Computed values

1. In3 Ni2 Pd1 (space group #160), at 4 GPa: r²SCAN density of states within about 0.2 eV of the Fermi level 0.512 states/eV per atom
2. Bi1 Sb3 Te6 (space group #160), -1% biaxial strain in the (0001) plane: PBE+D3(BJ) volume 31.7 Å³/atom
3. 6H-SiC (space group P63mc): GGA-PBE hole mass (harmonic mean over directions) 0.617 m_e [lab value: hole mass 1 m_e (6H, single overall value)]
4. Al4 Co2 Rh1 Ru1 (space group #25), +1.6% uniaxial strain along [010]: GGA-PBEsol lattice constant a 2.913 Å, lattice constant b 4.161 Å, lattice constant c 16.32 Å, density 7.216 g/cm³, mean distance to the nearest neighbour 2.478 Å, shortest distance from Rh to its first shell of neighbours 2.505 Å
5. Ge2 N4 Zr1 (space group #160), +3% uniaxial strain along [0001], other dimensions held: PET-OMAD-S+D3(BJ) (machine-learned potential) energy relative to the unstrained cell 8.931 meV/atom, uniaxial stress, positive in tension 8.227 GPa
6. MnP-type nickel monogermanide, +2% biaxial strain in the (001) plane: GGA-PBEsol longest distance from Ni to its first shell of neighbours 2.803 Å, strain normal to the (001) plane -2.320 %
7. Ni2PF (space group R-3m): CHGNet 0.3.0 (machine-learned potential) volume 11.0 Å³/atom
8. delta′-niobium mononitride, started as P63/mmc: r²SCAN volume 10.7 Å³/atom [lab value: volume 10.55 Å³/atom (diffraction)]
9. Pb2 Se1 Te1 (space group #166): PW91 calculated smallest direct gap 0.489 eV [lab value: PbSe0.5Te0.5 (alloy, Fm-3m): band gap 0.3 eV (300 K, optical gap)]
10. WMoS2Se2 (space group P3m1), +2% biaxial strain in the (0001) plane: HSE06@PBE calculated smallest direct gap 1.879 eV [lab value: WMoS2Se2 (alloy, P63/mmc): optical gap 1.74 eV (nanostructure, UV-Vis absorbance)]
11. thortveitite-type indium pyrosilicate: GGA-PBEsol (remark: doubtful) hole mass (harmonic mean over directions) 2.009 m_e
12. C1 Hf1 W1 Zr1 (space group #187), -3% uniaxial strain along [0001]: GGA-PBE density of states within about 0.2 eV of the Fermi level 0.872 states/eV per atom, energy relative to the unstrained cell 10.93 meV/atom, uniaxial stress, positive in tension -7.158 GPa
13. magnesium metagermanate (MgGeO3) (space group #155), -2.4% biaxial strain in the (0001) plane: HSE calculated band gap 5.11 eV [lab value: unstrained MgGeO3 (Pbca): optical gap 5.68 eV (polycrystal, 295 K, diffuse reflectance)]
14. zinc-blende gallium(III) arsenide: GGA-PBE volume 23.8 Å³/atom [lab value: volume 22.59 Å³/atom (diffraction)]
15. Ba1 Hf2 O6 Sr1 (space group #225), -3.6% biaxial strain in the (001) plane: GGA-PBE volume 13.9 Å³/atom
16. Ba1 O6 Pb1 Ti2 (space group #25), +4.5% shear strain between [001] and [010]: PW91 (remark: doubtful) hole mass (harmonic mean over directions) 1.058 m_e